TiSn₃O₈ (titanium tin oxide) [C222], neutral fluorine interstitial defect, 36-atom cell
functional: DFT-PBE
calculated largest Eg near the Fermi energy: 1.605 eV
calculated E_LUMO − E_HOMO: 0.797 eV

ScInSi₂O₇ [C2], nitrogen-for-oxygen substitution (site 3 of 4), 4.76% N
functional: vdW-DF
calculated largest Eg near the Fermi energy: 2.006 eV
calculated E_LUMO − E_HOMO: 0.872 eV

LiHS (lithium hydrogen sulfide) [Pmc2₁], phosphorus-for-sulfur substitution (site 1 of 2), 1 in 8
functional: PBE0@PBE
remark: doubtful
calculated largest Eg near the Fermi energy: 2.652 eV

In₃Ga₂AlN₆ (indium gallium aluminum nitride) [Cm], mercury-for-gallium substitution (site 1 of 2), 1 in 6
functional: DFT-r2SCAN
calculated largest Eg near the Fermi energy: 0.429 eV
calculated E_LUMO − E_HOMO: 0.000 eV

Ca₃CdO₄ (calcium cadmium oxide) [Cmmm]
functional: MS2
calculated largest Eg near the Fermi energy: 2.849 eV
calculated E_LUMO − E_HOMO: 2.849 eV

SnSi₃O₈ [Cmmm], neutral interstitial oxygen, 24-atom cell
functional: DFT (LDA)
calculated largest Eg near the Fermi energy: 3.353 eV
calculated E_LUMO − E_HOMO: 3.353 eV

InAlN₂ (indium aluminum nitride) [Cm], neutral indium-site vacancy (site 3 of 3), 36-atom cell
functional: HSE06+D4
remark: doubtful
calculated largest Eg near the Fermi energy: 0.285 eV
experiment: Al0.5In0.5N (alloy, wurtzite, P63mc): optical gap 2.56 eV (film, sputtered on sapphire, degenerate n-type 10^20-10^21 cm-3, Burstein-Moss shifted)

KLi₄NbO₅ (potassium lithium niobium oxide) [P1̄], neutral lithium-on-niobium antisite, 44-atom cell
functional: r2SCAN+D3(BJ)-ATM
calculated largest Eg near the Fermi energy: 3.105 eV
calculated E_LUMO − E_HOMO: 0.385 eV

hexagonal CsMgCl3 [P63/mmc], neutral Cs vacancy, 30-atom cell
functional: PBEsol+D3
remark: doubtful: the moment doesn't fit the electron count, so bands are partly filled on this k-mesh
calculated largest Eg near the Fermi energy: 5.520 eV
calculated E_LUMO − E_HOMO: 0.000 eV
experiment: undoped CsMgCl3 (P63/mmc): band gap 8.5 eV

ScGa₃Al₂N₆ (scandium gallium aluminum nitride) [P3m1]
functional: DFT-PBE
calculated largest Eg near the Fermi energy: 2.739 eV
calculated E_LUMO − E_HOMO: 2.739 eV

As₂S₃ (diarsenic trisulfide) [C2/m], carbon-for-arsenic substitution (6-fold site), 1 in 12
functional: r2SCAN+D3(BJ)
calculated largest Eg near the Fermi energy: 0.769 eV
calculated E_LUMO − E_HOMO: 0.000 eV
experiment: undoped As2S3 (amorphous): optical gap 2.34 eV (optical absorption)

Mg₂CdZn₂O₅ (magnesium cadmium zinc oxide) [R3m]
functional: DFT-PBE
calculated largest Eg near the Fermi energy: 0.639 eV
calculated E_LUMO − E_HOMO: 0.639 eV